K3SnTe3 (C2/m) by DFT (r2SCAN) => volume 41.1 Å³ per atom [lab value: K3SnTe3 (P21/c): volume 40.08 Å³/atom (diffraction)]
Mn5Fe3C4 (Amm2) by DFT (r2SCAN) => computed band gap 0.00 eV